Formula & Symmetry & System & Method & Computed minimum vertical band gap [eV] & measured \\
\hline
Ag1 Ga1 S1 Se1 & I2$_1$2$_1$2$_1$ & (001) in-plane biaxial strain of -3%, no out-of-plane cell relaxation & r2SCAN meta-GGA & 1.415 & Ag1 Ga1 S1 Se1 (alloy, I-42d): band gap 2.33 eV (nanostructure, UV-vis absorption edge extrapolation) \\
body-centered tetragonal ZnO & - & - & LDA+U & 1.584 & ZnO (P63mc): band gap 3.44 eV (0 K, direct) \\